| Formula | Symmetry | Case | Functional | Remark | V/N [Å3/atom] | measured |
|---|---|---|---|---|---|---|
| Co2Ni2SiGe3 | Pm | - | PBEsol | - | 12.6 | - |
| MgCdS2 | P4/mmm | - | PBE | - | 19.4 | - |
| TiSiC₂ | P3m1 | biaxial ε∥ = +2%, (0001) plane | PET-OMat-S (machine-learned potential) | - | 12.2 | - |
| khatyrkite (Al₂Cu) | - | at 6 GPa | PBEsol | - | 13.8 | Al2Cu (I4/mcm) at ambient pressure: volume = 14.96 Å³/atom (diffraction) |
| Mn₂FeNi₉ | Cmmm | - | MEAM (force field) | - | 11.3 | - |
| PdFe | Pm3̄m | - | SevenNet-l3i5 (machine-learned potential) | not the ground state | 14.5 | - |
| In₃PAs₂ | P3m1 | - | GFN1-xTB (tight binding) | - | 27.5 | - |
| hexagonal Gd2O3 | P-3m1 | - | PBEsol | - | 13.9 | Gd2O3 (Ia-3): volume = 15.80 Å³/atom (293 K, diffraction) |